DFT results

formula, symmetry, system, method, remark, result, experimental value
CuAl2, No. 164, -, LDA, -, "resistivity times mean free path, ρλ (in the basal plane) 8.764 10⁻¹⁶ Ω m²; resistivity times mean free path, ρλ (along c) 12.70 10⁻¹⁶ Ω m²", -
GeSiC2, No. 160, -, PBE0@PBE, -, calculated band gap 1.65 eV, -
GaAs, -, sheared by +2.25% between the [110] and [001] axes, HSE06@PBE, -, calculated band gap 1.02 eV, "unstrained GaAs (F-43m): band gap = 1.42 eV (300 K, bulk)"
hexagonal ZnS, -, under 2.5 GPa pressure, LDA, -, hole mass (harmonic mean over directions) 0.438 m_e, "ZnS (P63mc) at ambient pressure: hole mass = 1.4 m_e (along c, top)"
In2SnNi3, No. 187, -, r²SCAN, -, "density of states within about 0.2 eV of the Fermi level 0.494 states/eV per atom; Drude plasma energy (mean over directions) 4.868 eV; Drude plasma energy (in the basal plane) 3.042 eV; Drude plasma energy (along c) 7.251 eV; resistivity times mean free path, ρλ (mean over directions) 13.12 10⁻¹⁶ Ω m²; resistivity times mean free path, ρλ (in the basal plane) 22.32 10⁻¹⁶ Ω m²", -
Al2PSb, P-4m2, -0.75% uniaxial strain along [001], LAK, doubtful, electron effective mass 0.28 m_e, -
GaBP2, P-4m2, -1.5% biaxial strain in the (001) plane, PBEsol, -, bulk modulus 127 GPa, -
WSiC2, No. 156, -, PET-MAD-S 1.6 (machine-learned potential), -, bulk modulus 242 GPa, -
ZnNaAs, No. 129, -2.25% biaxial strain parallel to (001), WC, -, calculated smallest direct gap 0.395 eV, -
BeSO4, I-4, -, PBEsol, -, lattice constant a 4.528 Å; lattice constant c 6.931 Å; density 2.456 g/cm³; mean distance to the nearest neighbour 1.505 Å; shortest distance from O to its first shell of neighbours 1.481 Å; longest distance from O to its first shell of neighbours 1.623 Å, "a = 4.493, c = 6.894 Å (tetragonal), density = 2.44 g/cm³ (α, tetragonal)"
Al3Sb2As, No. 119, -, PBEsol+D3(BJ), -, volume 26.2 Å³/atom, -
GaP, -, "biaxially strained by -2.25% in the (001) plane, cell otherwise fixed", r²SCAN, -, electron effective mass 0.31 m_e, "unstrained GaP (zincblende, F-43m): electron mass = 0.35 m_e"
Al2CuAu, No. 156, -, PET-MAD-S 1.6 (machine-learned potential), -, lowest optical phonon at the zone centre (negative if imaginary) 77.65 cm⁻¹, -
InP, -, -, PBEsol, -, elastic constant C44 42.71 GPa; Poisson's ratio (Hill average) 0.293; Vickers hardness (empirical estimate) 4.838 GPa; longitudinal speed of sound in a polycrystal 4.792 km/s; transverse speed of sound in a polycrystal 2.594 km/s; elastic Debye temperature 293.1 K, "C44 = 46 GPa (single crystal, 298 K), Poisson's ratio = 0.36, Knoop hardness = 430 kgf/mm², or 4.22 GPa (cubic), longitudinal speed of sound = 5.13 km/s, transverse speed of sound = 3.1 km/s (zincblende, 300 K), Debye temperature = 321 K (zincblende, 0 K)"
zinc-blende BeS, -, under 6 GPa pressure, HSE06@PBE, -, calculated smallest direct gap 6.832 eV, -
WTaSi4, No. 123, -, PET-MAD-S 1.6 (machine-learned potential), -, formation energy -0.35 eV/atom, -